Calculated properties

We ran HISS on MoPt2S6 in C2/m, no. 12 and found that its maximum local spin moment is 1.600 Bohr magnetons.

When GdOH in P4/nmm is calculated with DD-RSH-CAM, the maximum local spin moment is 6.990 Bohr magnetons.

We ran PBEsol+SOC on VZn3 in Fm-3m, no. 225 (remark: doubtful: differences from other cells or methods may come from unequal k-meshes, smearings or other settings) and found that its maximum local spin moment is 2.026 Bohr magnetons.

We ran DFT (LDA) on SrCuF4 in I4/mcm and found that its maximum local spin moment is 0.648 Bohr magnetons.

When NiZrF6 in R-3m, no. 166 (on the lattice of PdZrF6) is calculated with DFT-PBEsol, the maximum local spin moment is 1.737 Bohr magnetons.

When VInAsF6 in P3, no. 143 is calculated with TASK, the maximum local spin moment is 2.787 Bohr magnetons.

We ran DFT-HSE06 on NaOsO3 in R-3c, no. 167 and found that its maximum local spin moment is 1.430 Bohr magnetons. As measured, NaOsO3 (perovskite, Pnma) has an ordered moment of 1 μB (for Os).

We ran HSEsol on MoTeS4 in P2/m, no. 10 (+1% biaxial strain in the (100) plane) and found that its maximum local spin moment is 1.862 Bohr magnetons.

When Na2CoSnO4 in P2/m, no. 10 is calculated with DFT-r2SCAN, the maximum local spin moment is 2.633 Bohr magnetons.

When LaOsH6 in R-3m, no. 166 (on the lattice of ThOsH6) is calculated with DFT-HSE06 (remark: doubtful: the result may have an error that comes from the set-up or the analysis), the maximum local spin moment is 0.438 Bohr magnetons.

We ran SOGGA on MnHgCl2 in C2/m and found that its maximum local spin moment is 4.363 Bohr magnetons.

When HfVF6 in Fm-3m, no. 225 is calculated with DFT-HSE06, the maximum local spin moment is 2.714 Bohr magnetons.

When Pb2CoZnO2Se2 in P3m1, no. 156 is calculated with HLE17 (remark: not the ground state), the maximum local spin moment is 2.438 Bohr magnetons.

When NaCoF6 in R-3 (on the lattice of NaIrF6) is calculated with DFT-HSE06, the maximum local spin moment is 1.708 Bohr magnetons.

When FeVF6 in Fm-3m, no. 225 (on the lattice of FeNbF6) is calculated with DFT-r2SCAN, the maximum local spin moment is 4.197 Bohr magnetons.

When ZnCrF6 in R-3, no. 148 (+2.4% uniaxial strain along [0001], other dimensions held) is calculated with DFT-PBEsol, the maximum local spin moment is 1.713 Bohr magnetons, the strain energy Es is 1.942 meV atom⁻¹ and the uniaxial stress (tension positive) is 2.131 GPa.

We ran DFT-r2SCAN on Rb2VCl3F in Immm (+2.4% uniaxial strain along [001]) (remark: not the ground state) and found that its maximum local spin moment is 2.407 Bohr magnetons, its strain energy Es is 1.986 meV atom⁻¹ and its uniaxial stress (tension positive) is 0.993 GPa.

We ran DFT-HSE06 on Ga2FeAsS3 in Cm (remark: not the ground state) and found that its maximum local spin moment is 3.837 Bohr magnetons.

When stannite Ag2CoSnS4 (+1.6% biaxial strain in the (100) plane, other dimensions held) is calculated with HISS, the maximum local spin moment is 2.666 Bohr magnetons, the strain energy Es is 4.607 meV atom⁻¹ and the average in-plane normal stress (+ tensile, − compressive) is 1.942 GPa.

We ran DD-RSH-CAM on CrCdAlF6 in P312, no. 149 and found that its maximum local spin moment is 2.932 Bohr magnetons.

When MnCoF6 in R-3, no. 148 is calculated with TASK (remark: not the ground state), the maximum local spin moment is 3.181 Bohr magnetons.

We ran DFT-HSE06 on TbTlSe2 in R-3m and found that its maximum local spin moment is 6.009 Bohr magnetons.

When LiLu2RuO6 in P2_1/c, no. 14 (-2.4% uniaxial strain along [010]) is calculated with DFT (LDA), the maximum local spin moment is 1.854 Bohr magnetons.

When Ba2OsBiO6 in R-3, no. 148 (+1.5% uniaxial strain along [1-100]) is calculated with DFT-HSE06 (remark: not the ground state), the maximum local spin moment is 1.694 Bohr magnetons, the strain energy Es is 0.968 meV atom⁻¹ and the uniaxial stress (tension positive) is 1.765 GPa.